Task: estimate the PBE+D3 result for In5GaP6 (space group P31m).
Answer: hole mass (harmonic mean over directions) 0.136 m_e

Task: estimate the DFT-PBE result for a neutral oxygen-site vacancy (V_O) (3-fold site) in monoclinic ZrO2 (24 atoms per supercell).
Answer: calculated widest gap near the Fermi level 2.923 eV and calculated gap between filled and empty levels 0.589 eV
In the lab, undoped ZrO2 (P21/c) shows a band gap of 5.5 eV.

Task: estimate the DFT-PBE result for a neutral lithium-site vacancy (V_Li) in Li2MgMn3O8 (space group R-3m) (56 atoms per supercell).
Answer: net spin moment of the cell 35 μB and largest spin moment on one atom 2.456 μB

Q: What does PBEsol+D3 give for a neutral S interstitial in Cd3S2Se (space group P3m1) (36-atom cell, from the pure elements)?
A: The defect formation energy is 1.19 eV.

Task: estimate the DFT (LDA) result for MgCd2Zn2Te5 (11-20) (space group R3m) (6.7 Å slab).
Answer: electron affinity 3.62 eV

Task: estimate the HSE06@PBE result for β-Na3PS4 (0 0 1) (17.3 Å slab).
Answer: ionization energy 6.44 eV

Q: What does DFT (LDA) give for a sheet of Si3H?
A: The ionization energy is 4.71 eV.

Task: estimate the PBE+D3(BJ) result for Bi2Sb4Te9 (space group C2/m).
Answer: volume 32.2 Å³/atom